{"formula": "cubic HfCu₂In", "sg": "No. 225", "xc": "DFT (LDA)", "V/N [Å³/atom]": 15.2}
{"formula": "rutile ruthenium dioxide", "case": "+3% (001) biaxial strain", "experiment": "unstrained RuO2 (rutile, P42/mnm): band gap = 0 eV (metallic, no gap)", "xc": "DFT-r2SCAN", "theoretical band gap Eg [eV]": 0.00}
{"formula": "hexagonal ordered W₀.₅Mo₀.₅C", "sg": "No. 187", "xc": "DFT-PBEsol", "resistivity ρ at 300 K [micro-ohm cm]": 9.0}
{"formula": "CuAu-ordered GaAlN2", "sg": "P-4m2", "case": "+1.6% biaxial strain in the (001) plane", "xc": "DFT (LDA)", "me* [m_0]": 0.28}
{"formula": "tetragonal CaNi₂P₂", "sg": "No. 139", "xc": "AM05", "V/N [Å³/atom]": 13.8}
{"formula": "cubic lithium antimonide (Li₃Sb)", "sg": "No. 225", "case": "under uniaxial strain of -0.5% in the [111] direction", "xc": "DFT (LDA)", "strain energy per atom [meV atom⁻¹]": 0.180, "tension-positive uniaxial stress [GPa]": -0.557}
{"formula": "trigonal YAlN₂", "sg": "No. 156", "xc": "MACE-MPA-0 (machine-learned potential)", "min. optical phonon freq. at Γ (imag. as negative) [cm⁻¹]": 145.0}
{"formula": "2H-silver", "case": "relaxed from hcp", "experiment": "Ag (cubic, Fm-3m): bulk modulus = 102 GPa (298 K, adiabatic)", "xc": "PET-OMAD-S (machine-learned potential)", "bulk elastic modulus [GPa]": 115}
{"formula": "tetragonal TiCu₂Al", "sg": "No. 99", "xc": "PET-OMAD-S (machine-learned potential)", "bulk elastic modulus [GPa]": 127}
{"formula": "cubic Sc₆InSnC₂", "sg": "No. 225", "xc": "PET-OMAD-S (machine-learned potential)", "GH [GPa]": 85.94, "aggregate Young's modulus Y (VRH) [GPa]": 201.2, "highest Γ-point phonon frequency of the simulation cell [cm⁻¹]": 546.2, "ΔH_mix relative to Sc₃InC (Pm3̄m) and Sc₃SnC (Pm3̄m) [meV atom⁻¹]": -14.12, "Poisson's ratio (Voigt–Reuss–Hill average)": 0.170, "isotropic aggregate VP [km s⁻¹]": 6.688}
{"formula": "cubic ZrW₂", "sg": "No. 227", "experiment": "volume = 18.40 Å³/atom (diffraction)", "xc": "EAM (force field)", "V/N [Å³/atom]": 18.5}
{"formula": "A15 Ta₃Sb", "xc": "PET-OMAD-S (machine-learned potential)", "formation energy from the elements [eV/atom]": -0.15}
{"formula": "tetragonal TaW", "sg": "No. 123", "case": "3:3 superlattice", "xc": "DFT-PBEsol", "crystallographic density Dx [g/cc]": 18.31, "average distance from each atom to its closest neighbor [Å]": 2.768, "unit cell dimension a [Å]": 3.199, "lattice constant c [Å]": 9.701, "average nearest-neighbor distance around W (CN = 8) [Å]": 2.754, "average nearest-neighbor distance around Ta (CN = 8) [Å]": 2.807}
{"formula": "cubic NbRuSi", "sg": "No. 216", "xc": "DFT (LDA)", "bulk elastic modulus [GPa]": 207}
{"formula": "rhombohedral Li₃In₂", "sg": "No. 166", "xc": "DFT-PBEsol", "resistivity ρ at 300 K [micro-ohm cm]": 11.5}
{"formula": "trigonal ScInGaN₃", "sg": "No. 156", "xc": "DFT-PBEsol", "unit cell dimension a [Å]": 3.163, "lattice constant c [Å]": 7.629, "crystallographic density Dx [g/cc]": 6.820, "average distance from each atom to its closest neighbor [Å]": 2.204, "smallest first-neighbour distance of gallium [Å]": 2.167, "d_max from Ga to its first coordination shell [Å]": 2.174}
{"formula": "smithsonite (zinc carbonate)", "sg": "No. 167", "experiment": "highest zone-centre phonon = 1408 cm⁻¹ (powder, Raman)", "xc": "PET-OMAD-S (machine-learned potential)", "remark": "without LO-TO splitting", "highest phonon wavenumber at q = 0 (without LO–TO splitting) [cm⁻¹]": 1392}
{"formula": "AuCd-type MoPt", "xc": "PET-OMAD-S (machine-learned potential)", "V/N [Å³/atom]": 14.9}
{"formula": "trigonal ordered In₀.₅Al₀.₅P", "sg": "No. 156", "case": "-1.6% (0001) biaxial strain", "experiment": "In0.5Al0.5P (alloy, F-43m): smallest direct gap = 2.61 eV (film, 6e+17 carriers per cm³, p-type cladding layer in laser structure, photoreflectance)", "xc": "HSE06@PBE", "theoretical minimum direct band gap [eV]": 2.390}
{"formula": "cubic perovskite CsCdF3", "sg": "Pm-3m", "xc": "DFT-r2SCAN", "theoretical minimum direct band gap [eV]": 5.261}
{"formula": "trigonal Hf₂NbC₂N", "sg": "No. 156", "xc": "DFT-r2SCAN", "formation energy from the elements [eV/atom]": -1.23}
{"formula": "rock salt indium monotelluride", "case": "-3% biaxial strain parallel to (111), zero out-of-plane strain", "xc": "DFT-r2SCAN", "density of states within about 0.2 eV of the Fermi energy [states/eV per atom]": 0.430, "mean Fermi velocity ⟨vF⟩ [10⁵ m/s]": 10.41, "average in-plane stress (tensile positive) [GPa]": -3.553}
{"formula": "tetragonal GaAl₂AsN₄", "sg": "No. 121", "xc": "DFT-PBEsol", "density of states within about 0.2 eV of the Fermi energy [states/eV per atom]": 0.120}
{"formula": "zinc-blende BeSe", "sg": "F-43m", "case": "at 5 GPa", "xc": "DFT-PBEsol", "V/N [Å³/atom]": 15.9}
{"formula": "pyrite-type RhSe2", "sg": "Pa-3", "xc": "DFT-PBEsol", "bulk elastic modulus [GPa]": 135}
{"formula": "cubic aluminum (Al)", "sg": "No. 225", "case": "under uniaxial strain of -0.5% in the [110] direction", "experiment": "unstrained Al (Fm-3m): volume = 16.60 Å³/atom (diffraction)", "xc": "PET-MAD-S 1.6 (machine-learned potential)", "V/N [Å³/atom]": 15.9}
{"formula": "zinc-blende CdTe", "sg": "F-43m", "experiment": "volume = 34.01 Å³/atom (diffraction)", "xc": "PET-OMat-S+D3(BJ) (machine-learned potential)", "V/N [Å³/atom]": 34.7}
{"formula": "tetragonal NbSiC₂", "sg": "No. 115", "xc": "r2SCAN+SOC", "remark": "doubtful: it includes the strain energy of another functional's geometry", "formation energy from the elements [eV/atom]": -0.03}
{"formula": "trigonal ordered Na₀.₅Li₂.₅Sb", "sg": "No. 156", "xc": "DFT-PBE", "hole eff. mass (directional harmonic avg.) [m_0]": 0.414, "GH [GPa]": 19.84, "aggregate Young's modulus Y (VRH) [GPa]": 47.60, "highest Γ-point phonon frequency of the simulation cell [cm⁻¹]": 376.1, "ΔH_mix relative to Na₃Sb (P63/mmc) and Li₃Sb (P63/mmc) [meV atom⁻¹]": 17.03, "Poisson's ratio (Voigt–Reuss–Hill average)": 0.200}
{"formula": "trigonal BaAlGeH", "sg": "No. 156", "case": "+1% (0001) biaxial strain", "xc": "DFT-PBEsol", "C33 [GPa]": 59.56, "C44 [GPa]": 42.96, "strain energy per atom [meV atom⁻¹]": 1.653, "average in-plane stress (tensile positive) [GPa]": 1.323, "Poisson's ratio (Voigt–Reuss–Hill average)": 0.177, "isotropic aggregate VP [km s⁻¹]": 4.590}
{"formula": "tetragonal KTcS₄", "sg": "No. 88", "xc": "DFT-PBEsol", "V/N [Å³/atom]": 27.3}
{"formula": "orthorhombic molybdenum monoboride (MoB)", "sg": "No. 63", "case": "in the NbB lattice", "xc": "DFT-PBEsol", "average distance from each atom to its closest neighbor [Å]": 2.135, "average nearest-neighbor distance at the 7-coordinate Mo site [Å]": 2.419}